Computed values

hexagonal sodium antimonide, at 1 GPa | r2SCAN meta-GGA | cell volume per atom 27.7 Å³ per atom; vs experiment: Na3Sb (P63/mmc) at ambient pressure: volume = 29.48 Å³/atom (diffraction)
Rb2CuBiCl6 (P-3m1, no. 164) | DFT (PBE) (remark: doubtful: it includes the strain energy of another functional's geometry) | E_f -1.26 eV atom⁻¹
wurtzite GaP (P63mc) | DFT (PBEsol) | cell volume per atom 20.1 Å³ per atom; vs experiment: GaP (F-43m): volume = 20.24 Å³/atom (diffraction)
KAl4O6I (P6/mmm, no. 191) | MACE-MPA-0 (machine-learned potential) | E_f -2.42 eV atom⁻¹
HgTe (P3221) | HSE06@PBE | calculated lowest direct band-gap energy E_dir 1.145 eV; vs experiment: HgTe (F-43m): band gap = 0.0 eV (300 K)
CaSrRu2O6 (Amm2, no. 38) | SCAN | density of states N(E) averaged over approximately EF ± 0.2 eV 0.310 states/eV per atom | spin polarization near the Fermi level -71.96 % | largest on-site spin moment 1.431 μB
HfSnO4 (Cmmm), +2% biaxial strain in the (001) plane | DFT-LDA | calculated VBM–CBM gap 2.10 eV
Pb2RuSnO6 (C2/m, no. 12) | DFT (PBE) | total magnetic moment per atom 0.20 μB per atom
BeCd2HgTe4 (Pm, no. 6), +1.5% biaxial strain in the (010) plane | PBE0@PBE | calculated lowest direct band-gap energy E_dir 1.801 eV
PtNi3GeSi3 (Pm, no. 6), +4.5% shear strain between [010] and [100] | DFT (PBE) | calculated VBM–CBM gap 0.00 eV
GaSn2 (Fm-3m, no. 225), on the lattice of AgSn2 | DFT (PBE) | elastic stiffness c11 61.30 GPa | elastic stiffness c12 48.17 GPa | elastic stiffness c44 -6.54 GPa
Sn2S3Se (Pm, no. 6), +3% biaxial strain in the (100) plane, other dimensions held | HSE06 hybrid DFT | calculated VBM–CBM gap 1.64 eV
L10 FeNi | DFT (PBE) | total magnetic moment per atom 1.58 μB per atom; vs experiment: FeNi (alloy, Fm-3m): saturation moment per atom = 1.64 μB (magnetic induction)
Sn3N4 (P63/m), at 20 GPa, started as P63/m | MACE-MPA-0 (machine-learned potential) | cell volume per atom 15.1 Å³ per atom
Zr2V3Mn (R-3m) | DFT (PBEsol) | cell volume per atom 15.4 Å³ per atom
K3Cu2NiF9 (P4/mmm, no. 123) | PBE+U | cell volume per atom 13.6 Å³ per atom
cadmium tin phosphide (R3m, no. 160), -0.8% uniaxial strain along [1-100] | DFT (PBEsol) | calculated VBM–CBM gap 0.00 eV; vs experiment: unstrained CdSnP2 (I-42d): band gap = 1.17 eV
lithium hexachloroniobate (R-3, no. 148) | DFT (PBEsol) | mh* (harmonic average over directions) 1.307 m_0
WMoS4, sheet | DFT (PBEsol) | ionization potential 5.82 eV
HfZrTi2S8 (Pm, no. 6), -3.6% biaxial strain in the (001) plane | GFN1-xTB (tight binding) (remark: doubtful: it relaxed to a cell whose proportions differ from the given one's by over 8%) | mh* (harmonic average over directions) 0.723 m_0 | strain-induced change in total energy 21.64 meV/atom | mean in-plane stress (negative in compression) -5.461 GPa
TaIrNi (Pnma, no. 62) | DFT (PBEsol) | E_f -0.32 eV atom⁻¹
zirconium titanate (Cm, no. 8), +3% biaxial strain in the (001) plane | DFT-LDA | calculated lowest direct band-gap energy E_dir 2.576 eV; vs experiment: unstrained ZrTiO4 (alloy, Pbcn): band gap = 3.65 eV (diffuse reflectance at room temperature)
Cd2SSe (Amm2, no. 38) | r²SCAN+rVV10 | cell volume per atom 23.3 Å³ per atom
distrontium cuprate (Immm, no. 71) | DFT (PBEsol) | cell volume per atom 14.3 Å³ per atom; vs experiment: volume = 14.54 Å³/atom (diffraction)